Simulation summary

We ran RPBE on tetragonal Zn2TeSe (P-4m2) (-0.5% (100) biaxial strain) and found that its volume per atom is 28 Å³ per atom.
As measured, Ba2LaNbO6 (C2/m) has a volume of 16.10 Å³/atom (diffraction). We ran PBEsol on Ba2LaNbO6 (Fm-3m) and found that its volume per atom is 16 Å³ per atom.
When PtHf (P4/mmm) is calculated with LDA, the density of states N(E) averaged over approximately E_F ± 0.4 eV is 0.892 states/eV per atom.
When monoclinic SbNb2AsO10 (Pm) (+2.4% (001) biaxial strain) is calculated with r²SCAN (remark: doubtful), the density of states N(E) averaged over approximately E_F ± 0.4 eV is 0.059 states/eV per atom and the total energy per atom referenced to zero strain is 12.01 meV/atom.
We ran PBE on antiperovskite Ca3PbO and found that its lowest ω_opt(Γ) (< 0 if imaginary) is 87.57 cm-1.
When trigonal In2PSb (P3m1) (+1% (11-20) biaxial strain) is calculated with PBEsol, the total energy per atom referenced to zero strain is 1.728 meV/atom and the mean in-plane stress σ_∥ (positive = tensile) is 0.931 GPa.
When trigonal MgCdZnTe3 (P3m1) is calculated with PBEsol, the calculated band gap E_g is 0.8 eV.
We ran PBEsol on Rh3Te8 (R-3) (-1.5% uniaxial strain along [1-100]) and found that its volume per atom is 24 Å³ per atom.
When hexagonal Ru5Si3 (P6_3/mcm) is calculated with PET-OMat-S (machine-learned potential), the volume per atom is 13 Å³ per atom.
In the lab, NbCo2 (Fd-3m) at ambient pressure shows a volume of 12.95 Å³/atom (diffraction). We ran PET-OMat-S (machine-learned potential) on C36 NbCo2 (P6_3/mmc) (external pressure of 5 GPa) and found that its volume per atom is 12 Å³ per atom.
When trigonal W2Mo2S7Se (P3m1) is calculated with PBEsol, the calculated min. direct gap is 1.063 eV.
We ran PBE on NaCl-type calcium monoselenide (+1.5% [110] uniaxial strain, lateral dimensions fixed) (remark: doubtful) and found that its conduction-band effective mass is 0.41 m₀.
We ran Stillinger-Weber (force field) on orthorhombic Zn4SSe2Te (Fmm2) and found that its volume per atom is 24 Å³ per atom.
As measured, unstrained ScCuO2 (P63/mmc) has a = 3.223, c = 11.413 Å. When 2H-ScCuO2 (-0.8% (0001) biaxial strain) is calculated with PBE, the a-axis lattice constant is 3.223 Å, the c is 11.51 Å, the density ρ is 4.505 g/cm^3, the average nearest-neighbor distance is 1.916 Å, the shortest Sc nearest-neighbour distance is 2.128 Å and the maximum distance from Sc to its first-shell neighbors is 2.128 Å.
We ran PBEsol on rhombohedral Mn2ZrTiO6 (R3) and found that its volume per atom is 11 Å³ per atom.
When hexagonal Lu2NiSn3 (P6_3/mmc) is calculated with PBE, the ΔE_f is -0.4 eV/atom.
We ran PBEsol on rhombohedral ScInN2 (R-3m) (-1.2% (0001) biaxial strain) (remark: without LO-TO splitting) and found that its highest optical phonon frequency at Γ is 596 cm-1.
As measured, unstrained GaSe (hexagonal, P63/mmc) has a static permittivity of 6.18 (along c). When β-gallium monoselenide (-1% (0001) biaxial strain) is calculated with PBE+D3(BJ) (remark: doubtful), the low-frequency dielectric constant is 10.
We ran PBE on trigonal SrBiSbO6 (P312) (external pressure of 20 GPa) and found that its conduction-band effective mass is 0.42 m₀.
When orthorhombic B4NPAs2 (Pmm2) is calculated with HSE03, the calculated band gap E_g is 0.0 eV.
When Y3Sc2InN6 (P3m1) (+1% biaxial strain in the (0001) plane, other dimensions held) is calculated with PBE, the conduction-band effective mass is 0.33 m₀.
When cubic ZrPb (Pm-3m) is calculated with PET-OMat-S (machine-learned potential) (remark: without LO-TO splitting), the highest optical phonon frequency at Γ is 134 cm-1.
We ran PBEsol on NbW2Mo (P2/m) and found that its volume per atom is 16 Å³ per atom.
We ran PBE on lanarkite-type lead oxymolybdate and found that its hole effective mass (harmonic mean over directions) is 2.260 m₀.
When hexagonal Nb4AlC3 (P6_3/mmc) (external pressure of 8 GPa) is calculated with PBEsol, the (V − V_0)/V_0 is -3.199 %.
When Ge2As2Te5 (P-3m1) is calculated with rev-vdW-DF2, the volume per atom is 28 Å³ per atom.
When trigonal HfZr2S3Se3 (P3m1) (-4.5% [11-20] uniaxial strain, lateral dimensions fixed) is calculated with rev-vdW-DF2, the total energy per atom referenced to zero strain is 20.70 meV/atom and the uniaxial stress σ (positive in tension) is -6.277 GPa.
We ran rev-vdW-DF2 on PbGe (R-3m) and found that its a-axis lattice constant is 3.475 Å, its c is 31.61 Å, its density ρ is 8.435 g/cm^3 and its average nearest-neighbor distance is 2.732 Å.
When trigonal In4Se3S (P3m1) is calculated with PBE+D3(BJ), the calculated min. direct gap is 0.472 eV.
Experiment gives unstrained TiO2 (phase not stated) a band gap of 3.0 eV (bulk). We ran GFN1-xTB (tight binding) on trigonal titanium(IV) oxide (P3_121) (+0.5% [11-20] uniaxial strain) and found that its calculated band gap E_g is 3.1 eV.
We ran LDA on delta-titanium(III) nitride (-3% (001) biaxial strain) (remark: without LO-TO splitting) and found that its highest optical phonon frequency at Γ is 655 cm-1.
When rhombohedral tetraaluminium tricarbide (-1.2% [1-100] uniaxial strain) is calculated with revPBE+D3(BJ) (remark: doubtful), the conduction-band effective mass is 0.33 m₀.